First-principles data

At the r2SCAN level, BaPdGa in C2/m shows a V/N of 27.6 A^3/atom. According to r2SCAN, Zn<sub>4</sub>Mg<sub>9</sub>Y<sub>11</sub> in Cmmm has a V/N of 25.9 A^3/atom. According to r²SCAN+rVV10, C<sub>6</sub>H<sub>4</sub>CuN<sub>5</sub> in P-1 has a V/N of 10.0 A^3/atom. In the lab, it shows a volume of 10.60 Å³/atom (293 K, diffraction). According to r2SCAN, Ga<sub>3</sub>Sc<sub>2</sub>Y<sub>3</sub>O<sub>12</sub> in Ia-3d has a V/N of 12.2 A^3/atom. At the r2SCAN level, Ti<sub>2</sub>O<sub>9</sub>P<sub>2</sub> in C2/m shows a V/N of 11.5 A^3/atom. In experiments on Ti2O9P2 (P-1), the volume is 14.88 Å³/atom (diffraction). At the r²SCAN+rVV10 level, Ba5AcS6 in C2/m shows a V/N of 31.6 A^3/atom. According to r2SCAN, V<sub>2</sub>RhBaO<sub>8</sub> in P-3 has a V/N of 14.4 A^3/atom. According to r2SCAN, CuPtPd<sub>6</sub> in P4/mmm has a V/N of 14.6 A^3/atom. According to r2SCAN, Zn<sub>2</sub>Ir<sub>2</sub>Cr in I4/mmm has a V/N of 13.6 A^3/atom. At the r2SCAN level, HoPmNa<sub>2</sub>S<sub>4</sub> in P2/m shows a V/N of 23.2 A^3/atom. At the r²SCAN+rVV10 level, RaPoO<sub>3</sub> in P2<sub>1</sub>/m shows a V/N of 19.9 A^3/atom. According to r²SCAN+rVV10, SiBr<sub>2</sub>F<sub>10</sub> in P2<sub>1</sub>/c has a V/N of 13.7 A^3/atom.